Within DFT-r2SCAN, Hf₈C₂N₃ in C2/m is found to have a Drude plasma frequency calculated with r2SCAN of 3.04 eV, a r2SCAN resistivity of a square wire of width 8 nm at 300 K of 56.8 uOhm cm, a ρph(77 K) from Ziman's resistivity formula of 7.46 uOhm cm, a Drude relaxation time at 300 K (r2SCAN) of 10.1 fs, a r2SCAN relative temperature coefficient of the electron-phonon resistivity, d(ln ρ)/dT, at 300 K of 0.402 % per K and a resistivity anisotropy ρ_max/ρ_min (r2SCAN) of 1.65.
Within r2SCANh, MoCa₃O₆ in R-3 is found to have a volume per atom of 13.7 Å^3/atom.
Within perturbation theory (r2SCAN), Zn₂TeS in R3m is found to have an optical dielectric constant (AMSET input) of 6.8.
ZnCuAgGeTe₄ in I-4 was studied in Boltzmann equation in r2SCAN+rVV10 (remark: without scattering by electrons), where its κL,max/κL,min at 300 K (r2SCAN, BTE) equals 1.20, its lowest directional κL at 300 K (r2SCAN, phonon BTE) equals 2.82 W/m-K and its orientation-averaged phonon thermal conductivity at 300 K from r²SCAN Boltzmann transport calculations equals 3.21 W/m-K.
Within r2SCAN+rVV10, K₃AsSe₃ in P2₁3 is found to have a bulk elastic modulus of 17 GPa.
Within DFT-r2SCAN, K5Sb2P2 in C2/m is found to have a density ρ of 2.67 g cm⁻³, an E_hull (compound itself excluded from the hull) of 19 meV atom⁻¹, a cohesive energy of 2.34 eV/atom and a N(EF) of 0.22 per eV per atom.
Within DFT-HSE06, InSc₃S₆ in R3 is found to have a volume per atom of 21.4 Å^3/atom.
gallium telluride (GaTe) in R3m was studied in HSE06+D3, where its calculated direct gap Eg^dir equals 1.33 eV, its calculated Eg (with SOC) equals 0.54 eV, its density ρ equals 5.71 g cm⁻³ and its E_hull (compound itself excluded from the hull) equals 6 meV atom⁻¹. In the lab, GaTe (P63/mmc) shows a smallest direct gap of 1.45 eV (film, optical transmission). In the lab, GaTe (monoclinic layered, C2/m) shows a band gap of 1.66 eV (photoluminescence). In the lab, GaTe (monoclinic, C2/m) shows a density of 5.44 g/cm³.